Simulation summary

Crystal, Space group, Method, Remark, Result, measured
PrNiO3, P21/c, DFT-HSE06, 4f levels left out, computed Eg (direct) 2.28 eV, -
rhombohedral GdRbS₂, #166, DFT-PBE, -, computed Eg (direct) 1.99 eV, "GdRbS2 (R-3m): band gap 3.86 eV (doped, band edge in photoluminescence excitation)"
tetragonal AlLi₂O₄Y, #121, DFT-HSE06, -, computed Eg (direct) 7.11 eV, -
cubic Br₆Cs₂InSc, #225, DFT-r2SCAN, -, computed Eg (direct) 2.44 eV, -
monoclinic BiRb, #14, DFT-HSE06, -, computed Eg (direct) 0.87 eV; computed electronic band gap Eg with SOC included 0.53 eV, -
monoclinic BiCs₂IO₂, #12, r2SCANh, -, computed Eg (direct) 2.51 eV; D_calc 5.11 g/cm3; signed distance to the hull of all other phases (positive above) 107 meV atom⁻¹, -
orthorhombic K₂PbO₃ (potassium metaplumbate), #36, HSE06+D3, -, computed Eg (direct) 2.92 eV; D_calc 5.22 g/cm3; signed distance to the hull of all other phases (positive above) 45 meV atom⁻¹, -
Pb2FeVO6, I4mm, r2SCAN+U, -, computed Eg (direct) 1.64 eV, -
Sr2ScTaO6, P21/c, DFT-HSE06, -, computed Eg (direct) 5.17 eV; D_calc 6.33 g/cm3; signed distance to the hull of all other phases (positive above) -67 meV atom⁻¹, -
hexagonal KPSn, #186, DFT-PBE, -, computed Eg (direct) 0.82 eV, -
tetragonal CaCoH₅Mg, #129, DFT-HSE06, -, computed Eg (direct) 1.94 eV, -
tetragonal BaLa₂O₅Pd, #127, DFT-PBE, -, computed Eg (direct) 2.36 eV, -